Simulation summary

compound, symmetry, case, measured, method, volume [Å^3/atom]
elemental lithium, #229, under biaxial strain of -0.8% in the (001) plane, "unstrained Li (Im-3m): volume 21.61 Å³/atom (293 K, diffraction)", DFT-PBEsol, 20.3
cassiterite (tin(IV) oxide), -, under biaxial strain of -1.5% in the (001) plane, unstrained SnO2 (P42/mnm): volume 11.92 Å³/atom (diffraction), DFT (LDA), 11.5
NaScS2, R-3m, -, -, DFT (LDA), 19.0
bcc wolfram, -, -, volume 15.85 Å³/atom (diffraction), DFT-PBEsol, 15.7
hexagonal zinc monosulfide, -, -, volume 19.81 Å³/atom (diffraction), DFT (LDA), 18.7
Au2PdIn, P3m1, -, -, DFT-r2SCAN, 18.1
CTaW, #156, -, -, PET-MAD-S 1.6 (machine-learned potential), 13.1
rutile-type iridium(IV) oxide, -, -, volume 10.68 Å³/atom (diffraction), DFT-r2SCAN, 10.6
arsenopyrite-type AsRuS, -, -, -, PET-OMAD-S (machine-learned potential), 15.9
wurtzite gallium mononitride, #186, under biaxial strain of -0.75% in the (0001) plane, unstrained GaN (P63mc): volume 11.52 Å³/atom (diffraction), DFT-PBEsol, 11.2
CN2Ta2W, #187, -, -, DFT-PBEsol, 10.6
wurtzite zinc monoselenide, #186, -, volume 22.39 Å³/atom (diffraction), DFT-PBE, 23.5
fluorite-type CoSi2, Fm-3m, -1% uniaxial strain along [110], unstrained CoSi2 (Fm-3m): volume 12.87 Å³/atom (diffraction), PET-MAD-S 1.6 (machine-learned potential), 12.4
hexagonal WC, P-6m2, -1.2% uniaxial strain along [0001], unstrained WC (P-6m2): volume 10.38 Å³/atom (diffraction), DFT-PBE, 10.4
boron nitride, #216, -, volume 5.91 Å³/atom (diffraction), DFT (LDA), 5.8
trilithium antimonide, #225, -, volume 17.75 Å³/atom (diffraction), DFT-PBEsol, 17.1
Nb, Im-3m, -, volume 17.98 Å³/atom (diffraction), LAK, 19.0
hexagonal trisodium antimonide, -, under biaxial strain of +1% in the (0001) plane, unstrained Na3Sb (P63/mmc): volume 29.48 Å³/atom (diffraction), PET-OMat-S (machine-learned potential), 30.5
SnSi3, Fmm2, +0.5% biaxial strain in the (001) plane, -, DFT-r2SCAN, 24.8
TiTa2VC4, P4/mmm, -, -, DFT-r2SCAN, 10.4
rock-salt SrTe, Fm-3m, -3% uniaxial strain along [001], -, PW91, 37.0
ordered Sc0.75Al0.25N, #139, under biaxial strain of -1% in the (001) plane, -, MACE-MPA-0 (machine-learned potential), 10.6
zinc-blende aluminium arsenide, -, -, volume 22.67 Å³/atom (diffraction), PET-OMat-S (machine-learned potential), 23.6
AlNiRh, #156, -, -, MACE-MPA-0 (machine-learned potential), 13.0